ordered SnS0.4Se1.6 (#12) by r2SCAN+rVV10 -> unit-cell edge length a 14.07 Å, b-axis length 3.797 Å, c-axis length 14.50 Å, density 5.532 g cm⁻³, mean NN distance 2.660 Å, β (conventional cell) 92.80 degrees
Mg2NiAl (#194), [1-100] axis strained uniaxially by -0.75% by r²SCAN -> unit-cell edge length a 4.224 Å, c-axis length 8.535 Å, density 3.363 g cm⁻³, mean NN distance 2.625 Å, shortest Ni–X distance (X in the first shell) 2.433 Å, maximum first-shell bond length around nickel 2.452 Å
triclinic tetrathiafulvalene (C6H4S4) by r2SCAN+D3(BJ) -> unit-cell edge length a 7.817 Å, b-axis length 8.318 Å, c-axis length 12.71 Å, density 1.713 g cm⁻³, mean NN distance 1.307 Å, shortest C–X distance (X in the first shell) 1.080 Å [experiment: a = 8.31, b = 12.78, c = 7.958 Å (100 K, X-ray diffraction, on the paper's own axes)]
SrCaPd2CuGe3 (P1), +1% uniaxial strain along [001] by r²SCAN -> unit-cell edge length a 6.097 Å, b-axis length 6.104 Å, c-axis length 8.946 Å, density 6.404 g cm⁻³, mean NN distance 2.638 Å, shortest Cu–X distance (X in the first shell) 2.387 Å
Zr2TiVS8 (#164) by r2SCAN+D3(BJ) -> unit-cell edge length a 3.522 Å, c-axis length 22.86 Å, density 3.636 g cm⁻³, mean NN distance 2.481 Å, shortest S–X distance (X in the first shell) 2.418 Å, maximum first-shell bond length around sulfur 2.532 Å
CdSc2Zr (P4/mmm) by r²SCAN -> unit-cell edge length a 3.298 Å, c-axis length 8.434 Å, density 5.314 g cm⁻³, mean NN distance 3.119 Å, shortest Zr–X distance (X in the first shell) 3.195 Å, maximum first-shell bond length around zirconium 3.298 Å
alpha-PbO2-type SnO2 (#60), [001] axis strained uniaxially by +1.2% by HSE -> unit-cell edge length a 4.698 Å, b-axis length 5.733 Å, c-axis length 5.295 Å, density 7.020 g cm⁻³, mean NN distance 2.034 Å, shortest Sn–X distance (X in the first shell) 2.034 Å [experiment: SnO2 (Pbcn): a = 4.714, b = 5.727, c = 5.214 Å (powder, X-ray diffraction, on the paper's own axes); unstrained SnO2 (tetragonal, P42/mnm): density 6.85 g/cm³ (298 K)]
Pb4H6Cl10Si4 (P-1) by r2SCAN+D3(BJ) -> unit-cell edge length a 6.800 Å, b-axis length 9.557 Å, c-axis length 9.793 Å, density 3.511 g cm⁻³, mean NN distance 1.935 Å, shortest Pb–X distance (X in the first shell) 1.764 Å
NpRh2Ge2 (#139), [001] axis strained uniaxially by +4.5% by GGA-PBEsol -> unit-cell edge length a 3.998 Å, c-axis length 10.89 Å, density 11.21 g cm⁻³, mean NN distance 2.578 Å, shortest Rh–X distance (X in the first shell) 2.443 Å, maximum first-shell bond length around rhodium 2.443 Å
Cu2GeSe3 (#43), P = 2 GPa by GGA-PBEsol -> unit-cell edge length a 7.772 Å, b-axis length 23.34 Å, c-axis length 10.97 Å, density 5.830 g cm⁻³, mean NN distance 2.358 Å, shortest Se–X distance (X in the first shell) 2.344 Å [experiment: Cu2GeSe3 (tetragonal) at ambient pressure: density 5.63 g/cm³ (X-ray density, X-ray diffraction)]
C18H12 (#15) by r2SCAN+D3(BJ) -> unit-cell edge length a 22.44 Å, b-axis length 6.005 Å, c-axis length 8.226 Å, density 1.377 g cm⁻³, mean NN distance 1.148 Å, β (conventional cell) 96.64 degrees [experiment: b = 6.205 Å (synchrotron powder X-ray diffraction, on the paper's own axes)]
SnC9Si2 (#115), [110] axis strained uniaxially by +2.4% by r²SCAN -> unit-cell edge length a 2.877 Å, c-axis length 12.74 Å, density 4.458 g cm⁻³, mean NN distance 1.741 Å, shortest C–X distance (X in the first shell) 1.649 Å, maximum first-shell bond length around carbon 1.841 Å
ordered Zn0.25Hg0.75P2 (#12) by r2SCAN+D3(BJ) -> unit-cell edge length a 9.523 Å, b-axis length 6.573 Å, c-axis length 7.827 Å, density 6.332 g cm⁻³, mean NN distance 2.283 Å, β (conventional cell) 101.6 degrees
Zr4TiC4 (#87) by r²SCAN -> unit-cell edge length a 7.321 Å, c-axis length 4.699 Å, density 6.077 g cm⁻³, mean NN distance 2.215 Å
Co2CuAl3 (#156) by GGA-PBEsol -> unit-cell edge length a 2.666 Å, c-axis length 12.74 Å, density 5.559 g cm⁻³, mean NN distance 2.508 Å
SnGe5Se5Te (#10), P = 3 GPa by r²SCAN -> unit-cell edge length a 6.930 Å, b-axis length 4.006 Å, c-axis length 9.801 Å, density 6.129 g cm⁻³, mean NN distance 2.786 Å, shortest Te–X distance (X in the first shell) 2.867 Å